First-principles data

| Formula | Symmetry | Case | Theory | Remark | Result | measured |
|---|---|---|---|---|---|---|
| Zr2Al | I4/mcm, tetragonal | - | r2SCAN | - | lattice constant a 6.831 angstrom; c-axis length 5.4089 angstrom | a = 6.854, c = 5.501 Å (powder, X-ray diffraction) |
| rock-salt hafnium carbide | Fm-3m, cubic | - | PBEsol | - | lattice constant a 4.607 angstrom | a = 4.64 Å (powder, X-ray diffraction) |
| vacancy-compensated Ba-doped Pca2₁ Hf0.5Zr0.5O2, Ba on 3.12% of cation sites and vacancies on 1.56% of O sites | - | (111) film, equibiaxial strain +3%, one SQS realization, cell contents Zr16Hf15BaO63 | r²SCAN+rVV10 | not checked against measurements | a 5.342 angstrom; b-axis lattice parameter 5.110 angstrom; unit-cell parameter c 5.138 angstrom | - |
| (Y, Cl) co-doped rutile TiO2 with 2 Y replacing Ti and 2 Cl replacing O in 8 formula units | - | lowest arrangement found, stress-free, space group Imma, the ideal rutile cell's axes a ≤ b | r²SCAN+rVV10 | not checked against measurements | lattice constant a 4.858 angstrom; unit cell parameter b 4.858 angstrom; c-axis length 3.177 angstrom; V/f.u. 37.17 Å3; largest absolute difference between a cell angle and 90° 7.5 deg | - |
| TiO2 in its rutile form | - | (110) film strained 50% of the way to the lattice of RuO2, space group Cmm2, the ideal rutile cell's axes a ≤ b | LDA | not checked against measurements | lattice constant a 4.502 angstrom; unit cell parameter b 4.502 angstrom; c-axis length 2.998 angstrom; V/f.u. 30.38 Å3; largest absolute difference between a cell angle and 90° 0.3 deg | - |
| Mg,W-codoped polar orthorhombic Hf0.5Zr0.5O2 (Pca2₁) with 3.12% Mg and 3.12% W on the cation sites | - | zero stress, one Hf15Zr15MgWO64 special quasirandom structure (SQS) | HSE06 | not checked against measurements | a 5.256 angstrom; b-axis lattice parameter 5.037 angstrom; unit-cell parameter c 5.068 angstrom | - |
| ZB Al0.75Sc0.25N with O at 12.5% of the anion sites and charge-balancing vacancies at 4.17% of the cation sites | - | zero stress, one Al34Sc12N42O6 special quasirandom structure (SQS) | PBEsol | not checked against measurements | a 4.492 angstrom | - |
| wurtzite AlN with In on 12.5% of the cation sites and Gd on 12.5% of the cation sites | - | stress-free, one quasi-random Al36In6Gd6N48 cell | HSE06 | not checked against measurements | a 3.249 angstrom; unit-cell parameter c 5.162 angstrom | - |